How well do first-principles methods describe Ta5B2Ge (I4/mcm)?

Lattice constant a: calculated: DFT-r2SCAN 6.247 Å | experiment: 6.239 Å
Debye temperature: calculated: DFT-r2SCAN 461 K | experiment: 348 K (calorimetric, low-temperature heat capacity)
Lattice constant c: calculated: DFT-r2SCAN 11.61 Å | experiment: 11.578 Å